Computed values

formula, symmetry, system, functional, remark, result, experiment
GeSi2C2Sn, P3m1, "Si-site Bi (BiSi) (next to 4 C), substitution level 1/8", r²SCAN, -, density of states within about 0.4 eV of the Fermi level 0.126 states/eV per atom, -
PdAg2 intermetallic, Immm, "(001) surface plane, 4.3 Å thick film", PBE, -, work function 4.46 eV, -
NiCuAl intermetallic, P3m1, "(11-20) surface plane, 5.3 Å thick film", PBE, -, work function 4.31 eV, -
hafnium cobalt nickel silicide Hf6Co3NiSi6, Cm, -, SevenNet-l3i5 (machine-learned potential), -, bulk modulus 178 GPa, -
Cs2PdHgI6, I4/mmm, "neutral Hg-on-Pd antisite, 40-atom cell, from the pure elements", PBE, -, defect formation energy 0.27 eV, -
ZrWC2, P-6m2, "(11-20) surface, 4.6 Å film", WC, -, density of states within about 0.2 eV of the Fermi level 0.792 states/eV per atom, -
TiAl4, C2/m, "(001) surface, 10.2 Å film", PBEsol, -, density of states within about 0.2 eV of the Fermi level 0.645 states/eV per atom, -
ZrO2, P42/nmc, "N substituting for O, 6.25% N", PBE, -, lattice constant a 3.647 Å; lattice constant c 5.247 Å; mean distance from the doped site to its 2 nearest neighbours 2.094 Å; change in volume per atom 0.712 %, -
ordered Sc0.25Al0.75N, Pm-3m, "neutral Al-on-Sc antisite (AlSc), 32-atom cell, μi = μi(pure element)", PBEsol, -, defect formation energy -0.10 eV, -
Si3GeO8, P-4m2, -, PBEsol, doubtful: the cell and its end members may not have kept one structure, energy of mixing from SiO2 and GeO2 in the Fd-3m structure 5.695 meV/atom, -
hafnium titanium carbide Hf2TiC3, Immm, "(010) surface plane, 9.0 Å thick film", PBE, -, density of states within about 0.2 eV of the Fermi level 0.161 states/eV per atom, -
Ti2CS MAX phase(11-20), -, 4.7 Å thick film, r²SCAN, -, work function 3.92 eV, -
B6O, R-3m, -, r²SCAN, -, energy of formation -0.76 eV/atom, -
indium aluminum gallium nitride InAlGaN3, Cc, -, SevenNet-0 (machine-learned potential), -, energy of formation -0.62 eV/atom, -
Ti8CN3, C222, -, GFN1-xTB (tight binding), -, volume 12.4 Å³/atom, -
GeSi4C4Sn, P3m1, "neutral C vacancy (site 1 of 4), 30-atom cell", LDA, -, density of states within about 0.4 eV of the Fermi level 0.152 states/eV per atom, -
half-Heusler LuNiSb, F-43m, -, PBEsol, -, lattice constant a 6.183 Å, "a = 6.226 Å (295 K, powder X-ray diffraction)"
sodium chromium selenide NaCrSe2, R-3m, "(11-20) surface plane, 7.6 Å thick film", r²SCAN, -, net moment 0.75 μB/atom, -
Si3GeC2O4, C2, "2D slab, 1-layer", MACE-MPA-0+D3(BJ) (machine-learned potential), -, energy of formation -1.39 eV/atom, -
ordered CaSn0.5Ge0.5, Amm2, -, r²SCAN, -, lattice constant a 4.188 Å; lattice constant b 4.715 Å; lattice constant c 11.18 Å; density 4.086 g/cm³; mean distance to the nearest neighbour 2.956 Å; shortest distance between two atoms 2.757 Å, -
Hf2ZrS2Se4, Cm, "2D slab, number of layers: 2", HSE06, -, electron affinity 4.85 eV, -
ordered Na0.5Li0.5C, Imm2, -, PBEsol, -, theoretical smallest direct gap 3.428 eV, -
yttrium indium nitride Y5InN6, C2/m, -, PET-OMAD-S+D3(BJ) (machine-learned potential), -, energy of formation -1.67 eV/atom, -
tungsten molybdenum silicide W2MoSi6, C222, "(001) surface plane, 19.8 Å thick film", PBEsol, -, surface energy 2.25 J/m2, -
Cs2Rb, Fmmm, -, PBEsol, -, density of states within about 0.4 eV of the Fermi level 1.077 states/eV per atom, -
WSSe, P3m1, "2D slab, number of layers: 2", r²SCAN+D3(BJ), doubtful, mean electron mass 0.33 m_e, -
zinc-blende AlP, F-43m, "Te substituting for P, 1 in 16", rSCAN, doubtful: it includes the strain energy of another functional's geometry, substitution energy 1.73 eV, -
rock-salt SrTe, Fm-3m, "(110) surface, 14.0 Å film", HSE06+D3(BJ), -, ionization energy 4.64 eV, -
Hf4ZrS10, C2/m, -, r²SCAN+rVV10, -, theoretical band gap 1.09 eV, -
pyrite-type IrO2(110), -, 3.4 Å thick film, PBE, -, work function 4.88 eV, -
ordered Sn2.5Ge0.5C2, I-4, -, PBE, -, density 6.377 g/cm³; mean distance to the nearest neighbour 2.260 Å; lattice constant a 8.363 Å; lattice constant c 5.318 Å; mean distance from Sn to its 3 nearest neighbours 2.238 Å, -
gamma-GaSe, R3m, "2D slab, 1-layer", LDA, -, ionization energy 5.99 eV, GaSe (phase not stated): ionisation energy = 5.4 eV